First-principles data

Ho2Ni2Cd3 intermetallic (Cmmm) by r2SCAN, with independent particles => imaginary part of the film's refractive index at 193 nm 1.69, 193 nm refractive index (RI) of the film 0.72, thickness for OD 3 at 193 nm 68 nm
CuCdAlTe3 (copper cadmium aluminum telluride) (C222) by HSE06 => volume 30 Å³ per atom
Pt2In3 intermetallic (P-3m1) by r2SCAN+rVV10 => B_0 135 GPa
CuAl5Te8 (P-42m) by HSE06 => computed minimum direct band gap 1.75 eV
Sc2SbS (R-3m) by r²SCAN => magnetization M 0.0 μB/atom
KAg2AsO4 (I-42m) by r2SCAN+rVV10 => volume 15 Å³ per atom; vs experimental value: volume 15.42 Å³/atom (293 K, diffraction)
Ba2CaCuV2F14 (C2/c) by r2SCAN+U => phonon mean free path at 50% cumulative lattice thermal conductivity at 300 K (BTE, r2SCAN+U) 12.9 nm, four-phonon scattering fraction for heat-carrying modes at 300 K from the Boltzmann transport equation with r2SCAN+U 10.9 %
PbGeO3 (R-3) by r²SCAN => modulus of rigidity (G) 24 GPa, E 60 GPa
bismuth manganese trioxide (BiMnO3) (C2/c) by r²SCAN => magnetization M 0.8 μB/atom; vs experimental value: saturation moment per atom 0.784 μB (monoclinic distorted perovskite, magnetization)
ordered Mg0.5Hg0.5Te (R3m) by AMSET without the carriers' screening of phonons (r2SCAN's bands fitted to HSE06's, with spin-orbit coupling) => hole mobility at 600 K (AMSET) 22 cm²/Vs, AMSET power factor S²σ at optimal hole doping at 600 K 8.1 μW/(cm K²), p-type Seebeck coefficient S (10¹⁹ cm⁻³, 600 K, AMSET) 326 uV/K, maximum p-type thermoelectric figure of merit at 600 K (assumed κ_L) 0.31, AMSET-calculated p-type mobility at 600 K along the axis with the second-highest mobility 31 cm²/Vs, hole POP scattering rate at 600 K (undoped crystal) 160.7 per ps
silicon monotelluride (SiTe) (Cmc2_1) by Boltzmann equation in r2SCAN+D4 => fraction of the phonon thermal conductivity carried by interband tunneling at 300 K (r2SCAN BTE) 0.24 %, r²SCAN+rVV10 κ_l,avg at T = 300 K 9.7 W/mK, average relative linewidth ⟨Γ/ω⟩ at 300 K from the r2SCAN phonon Boltzmann equation 0.79 %, minimum over directions of the lattice thermal conductivity κ_l at 300 K from r2SCAN Boltzmann transport 1.34 W/mK, r2SCAN Boltzmann-transport lattice thermal conductivity anisotropy (highest/lowest direction) at 300 K 10.59
Th2C3 (I-43d) by r²SCAN => B_0 151 GPa
promethium sesquisulfide (Pm2S3) (R-3c) by r²SCAN => lowest optical phonon frequency 70 cm-1, width of the range with a negative dielectric constant within the 770–1250 cm⁻¹ window 0 cm-1
NaMgScWO6 (P2_1) by r2SCAN, at 0 K, by one route => spontaneous polarisation 24.3 μC cm⁻²
wurtz-stannite AgCd2GaS4 by HSE06 => HSE06 BTE lattice thermal conductivity κ_L in the best-conducting direction at 300 K 2.74 W/mK
ordered Hg0.5Zn0.5S (R3m) by r²SCAN => largest eigenvalue of κ_lat (r2SCAN, phonon BTE, T = 300 K) 2.00 W/mK, lattice thermal conductivity enhancement on isotopic purification at 300 K (r2SCAN) 1.44 %